The (101) face of In₈Ag (I4/mmm, no. 139) (8.2 Å thin film) was studied in HSE03, where its computed energy band gap equals 0.00 eV.
Ti4Au4AlTl3 (P-43m) was studied in HISS, where its computed energy band gap equals 0.74 eV.
CoSrAsO₆ (P312, no. 149) was studied in HSE06, where its computed energy band gap equals 1.96 eV.
The (110) surface of Sc4PdAg3 (P4/mmm) (7.1 Å film) was studied in HSE06, where its computed energy band gap equals 0.00 eV.
YbIn3 (Pm-3m) was studied in r2SCAN+SOC, where its computed energy band gap equals 0.00 eV.
Within PBEsol, the (100) face of FeSb₂O₆ (P4₂/mnm, no. 136) (9.4 Å thin film) is found to have a computed energy band gap of 0.00 eV.
Within MS0, Au₂ThSi₂ (I4/mmm, no. 139) is found to have a computed energy band gap of 0.00 eV.
As measured, bulk AlGdO3 (Pnma) has an optical gap of 7.08 eV (host exciton energy). Within HSE06, the (100) face of AlGdO₃ perovskite (Pnma, no. 62) (5.3 Å thin film) is found to have a computed energy band gap of 4.48 eV.
Within HSE03, GaNiRhMn (F4̄3m, no. 216) is found to have a computed energy band gap of 0.00 eV.
Within HSEsol, the (100) face of Pt₄Si (P4/nmm, no. 129) (7.9 Å thin film) is found to have a computed energy band gap of 0.00 eV.
Zn₄CdSe₂Te₃ (R3m, no. 160) was studied in LDA (remark: doubtful: the gap is so narrow that the bands may be crossed or inverted), where its computed energy band gap equals 0.05 eV.
The (101̄0) face of Ga₂Ti₆As (P6̄2m, no. 189) (18.1 Å thin film) was studied in r2SCAN, where its computed energy band gap equals 0.00 eV.